DFT results

Al2AsSb (P3m1), at 2 GPa
functional: HSE06 hybrid DFT
calculated energy band gap: 1.07 eV

ScHfIr2 (C2/m)
functional: HISS
calculated energy band gap: 0.00 eV

AlBN2 (P-4m2)
functional: HSE06 hybrid DFT
calculated energy band gap: 3.93 eV

InBNAs (R3m), +3% shear strain between [1-100] and [0001]
functional: HISS
remark: doubtful
calculated energy band gap: 0.51 eV

MgTe (Fm-3m)
functional: GLLB-SC
calculated energy band gap: 1.80 eV
experiment: MgTe (zincblende, F-43m): band gap 3.4 eV (direct, low temperature)

rhombohedral BiFeO3 (R3c), -1% uniaxial strain along [0001]
functional: DD-PBE0
calculated energy band gap: 2.02 eV

Hg4S2SeTe (R3m)
functional: r2SCAN0
calculated energy band gap: 0.00 eV

Cr2NbSi (Ama2), on the lattice of Ta2NbSi
functional: HSE06 hybrid DFT
calculated energy band gap: 0.00 eV

GaPdZr2 (P4/mmm)
functional: DFT-LDA
calculated energy band gap: 0.00 eV

InCdTlCl6 (P312), on the lattice of TlHgInCl6
functional: HSE06 hybrid DFT
calculated energy band gap: 4.40 eV

In2TeMoO8 (Cmmm)
functional: HISS
remark: doubtful
calculated energy band gap: 2.63 eV

chalcopyrite copper aluminum sulfide, -1.5% biaxial strain in the (110) plane
functional: LMBJ
calculated energy band gap: 2.48 eV
experiment: unstrained CuAlS2 (I-42d): band gap 3.49 eV (300 K, optical)

V2NbTa3N6 (P-6)
functional: HSE06 hybrid DFT
calculated energy band gap: 0.00 eV

beta-TaNO (P21/c), -2% biaxial strain in the (001) plane
functional: HSE06 hybrid DFT
calculated energy band gap: 2.90 eV
experiment: unstrained TaNO (P21/c): band gap 2.29 eV

Ga7PSb6 (I-4m2), on the lattice of Al7PSb6
functional: OFR2
remark: doubtful: the gap is so narrow that the bands may be crossed or inverted
calculated energy band gap: 0.07 eV

SiGeCl4 (Pmn2_1), +2% biaxial strain in the (100) plane
functional: HSE06+D3
calculated energy band gap: 2.93 eV

CuNiRhHf (Pmmm)
functional: HSE06 hybrid DFT
calculated energy band gap: 0.00 eV

Zn2AuMg (P4/mmm)
functional: MS2
calculated energy band gap: 0.00 eV

molybdenum (Mo), +0.5% uniaxial strain along [110]
functional: HSE06 hybrid DFT
calculated energy band gap: 0.00 eV
experiment: unstrained Mo (Im-3m): band gap 0 eV (a metal, no gap)

Ag3SeF (R3), on the lattice of Ag3SF
functional: DD-r2SCANH
calculated energy band gap: 1.42 eV

AgAuCl4 (C2/c), +2% biaxial strain in the (001) plane
functional: r2SCAN+D3(BJ)
calculated energy band gap: 0.80 eV

TiCr5Ga2 (P-4m2)
functional: vdW-DF-cx
calculated energy band gap: 0.00 eV

Al4InN2P3 (R3m), +3% biaxial strain in the (10-10) plane
functional: HSE06 hybrid DFT
calculated energy band gap: 0.15 eV

In3AlSbAs3 (R3m)
functional: r2SCAN meta-GGA
calculated energy band gap: 0.25 eV

BeMg3N2O (P4/mmm)
functional: DFT-LDA
calculated energy band gap: 1.35 eV

FrRb2Ag3Bi2 (R-3m)
functional: rev-vdW-DF2
calculated energy band gap: 0.96 eV

Rb2ThAu2S4 (C2/m)
functional: r2SCAN meta-GGA
calculated energy band gap: 1.22 eV

Pd2LaBaP2 (P-3m1), at 3 GPa
functional: HSE06 hybrid DFT
calculated energy band gap: 0.00 eV

Al4BAs3Bi2 (R3m), on the lattice of Al4BAs3Sb2
functional: r2SCAN meta-GGA
calculated energy band gap: 0.00 eV

In2BaO4 (Fd-3m), at 6 GPa
functional: HSE06 hybrid DFT
calculated energy band gap: 3.28 eV
experiment: In2BaO4 (monoclinic, P21/c) at ambient pressure: band gap 2.8 eV (powder, diffuse reflectance)

NiRuGe2 (P4/mmm)
functional: DFT (PBEsol)
calculated energy band gap: 0.00 eV

SnAu2Zn (Pm)
functional: DFT (PBEsol)
calculated energy band gap: 0.00 eV